DFT results

Compound & Symmetry & Case & lab value & Theory & Result \\
\hline
β-LiAl & Fd$\bar{3}$m & - & - & r2SCAN & V/N 16 Å3/atom \\
TiWCuAl & F-43m & - & - & r2SCAN & V/N 15 Å3/atom \\
fluorite-type LuH$_{2}$ & Fm$\bar{3}$m & - & volume = 10.62 Å³/atom (diffraction) & PBE & V/N 10 Å3/atom \\
2H-SnS2 & P-3m1 & at 6 GPa & SnS2 (berndtite, P-3m1): bulk modulus = 29 GPa (single crystal, linear P-V fit to 5 GPa, static compression) & PBE+D3(BJ) & bulk modulus B$_{0}$ 77 GPa \\
Heusler HfNi$_{2}$Al & - & lattice fixed to that of HfNi$_{2}$Ga & - & LDA & magnetic moment per atom 0.0 μB per atom \\
GaAl$_{2}$Sb$_{3}$ & I$\bar{4}$m2 & - & - & PBEsol & calculated minimum direct energy gap 0.681 eV \\
ZrTi$_{3}$N$_{4}$ & Cmmm & - & - & PBEsol & near-Fermi-level density of states (DOS, window half-width ≈ 0.2 eV) 0.420 states/eV per atom \\
Ti2VCN2 & I4mm & - & - & PBEsol & C33 629.2 GPa; C44 181.0 GPa; intraband plasma frequency ω$_{p}$ (isotropic average) 5.551 eV; intraband plasma frequency ω$_{p}$ (E ∥ ab) 6.373 eV; ħω_p,c 3.351 eV; ρ$_{0λ}$ averaged over transport directions 8.055 10⁻¹⁶ Ω m² \\